- Au (space group Fm-3m): EAM (force field) longitudinal acoustic velocity (polycrystalline average) 3.253 km/s, transverse elastic wave velocity in the polycrystal 1.195 km/s, θ_D from elastic constants 157.2 K; vs experiment: longitudinal speed of sound 3.24 km/s (polycrystal, 295 K), transverse speed of sound 1200 m/s (293 K, hard-drawn), Debye temperature 165 K (fcc, 0 K, calorimetric)
- zinc-blende BP(110) surface, film thickness 14.4 Å: PBEsol E_vac − E_CBM 5.2 eV
- Cd2AsI (space group P3m1): PET-OMAD-S+D3(BJ) (machine-learned potential) average volume per atom 31 A^3/atom
- Cd2PI (space group R3m): HSE06@PBE calculated minimum vertical band gap 0.832 eV
- GeSi5N8 (space group R-3m), neutral vacancy on the Si sublattice (4-fold site), 28-atom cell, μ_i = μ_i(pure element): PBE (remark: doubtful: it includes the strain energy of another functional's geometry) defect formation energy 9.7 eV
- In5P3Sb2 (space group I-4m2): PBEsol VRH shear modulus G 25.57 GPa, VRH Young's modulus 66.40 GPa, elastic stiffness constant C11 95.26 GPa, elastic stiffness constant C12 27.00 GPa, elastic stiffness constant C13 43.24 GPa, elastic stiffness constant C33 77.12 GPa
- Na3BN2 (space group P2_1/c), neutral B self-interstitial, calculated in a cell of 24 atoms: r2SCAN calculated widest gap in the density of states around E_F 1.159 eV, calculated HOMO-LUMO gap 0.945 eV
- Ga5AlP6 (space group P3m1), Cd atom occupying an Al lattice site, on 1 of 4 sublattice sites: HSEsol calculated widest gap in the density of states around E_F 1.833 eV, calculated HOMO-LUMO gap 0.000 eV
- CdMg4SeTe4 (space group R-3m), Sb substituting for Te (next to 3 Cd and 3 Mg), 1 in 12: PBEsol DOS within ~0.4 eV of E_F 0.191 states/eV per atom
- VMoC (space group I-4m2): LDA (remark: doubtful: it includes the strain energy of another functional's geometry) formation enthalpy -0.2 eV/atom
- CoCu (space group P-6m2), (11-20) surface, 6.2 Å film: PET-OMat-S (machine-learned potential) γ_surf 2.0 J/m²
- anatase TiO2 (space group I41/amd), (110) surface, 6.7 Å film: PBE γ_surf 1.2 J/m²; vs experiment: TiO2 (anatase, I41/amd): mean surface energy 0.7 J/m²
- Pb2SSe (space group R-3m): HSE06 calculated widest gap in the density of states around E_F 1.072 eV, calculated HOMO-LUMO gap 1.072 eV; vs experiment: PbS0.5Se0.5 (alloy, Fm-3m): band gap 0.33 eV (300 K)
- Bi2O2Se(100) surface (space group I4/mmm), film thickness 5.8 Å: PBEsol avg. NN distance r_NN 2.387 Å, slab thickness d between the centres of the outermost atoms 4.130 Å, smallest interatomic separation 2.113 Å
- Cd2SSe (space group P3m1): PBE average volume per atom 28 A^3/atom
- Janus SnSSe, P atom occupying a Se lattice site, doped at 1 in 9, biaxially strained by +0.75% in the (0001) plane: LDA (remark: doubtful) total spin moment per cell 0.379 μB, largest local spin magnetic moment μ_spin 0.173 μB
- hexagonal LaCl3, Br atom occupying a Cl lattice site, on 1 of 18 sublattice sites: PBE unit-cell edge length a 7.606 Å, c 4.380 Å, mean dopant–neighbour distance over the 11 closest atoms 3.389 Å, relative change in mean atomic volume 0.990 %
- CaMg2 (space group P63/mmc), Hf substituting for Ca, 1 in 12: PW91 (remark: doubtful: it includes the strain energy of another functional's geometry) substitution energy 1.8 eV
- Cu2GaAlO4 (space group P-3m1), neutral vacancy on the O sublattice (next to 1 Cu and 3 Ga), calculated in a cell of 32 atoms: PBEsol mean outward displacement of first-shell atoms from the defect site -0.121 Å, maximum host-atom displacement 0.306 Å
- MgZn3O4(010) surface (space group Cm), film thickness 8.1 Å: PBE+D3 (remark: doubtful: it includes the strain energy of another functional's geometry) γ_surf 1.4 J/m²
- Sn2CdSeTe2 (space group P3m1), As substituting for Se, 1 in 4: PBEsol (remark: doubtful) DOS within ~0.4 eV of E_F 0.277 states/eV per atom
- MgHg2(100) surface (space group I4/mmm), film thickness 3.9 Å: MACE-MPA-0 (machine-learned potential) γ_surf 0.4 J/m²
- ThRu2B2 (space group Fddd): r2SCAN DOS within ~0.2 eV of E_F 0.285 states/eV per atom
- SnSiO4 (space group P-42_1m): LDA unit-cell edge length a 4.436 Å, c 5.913 Å, mass density 6.016 g/cm3, avg. NN distance r_NN 1.825 Å, smallest interatomic separation 1.787 Å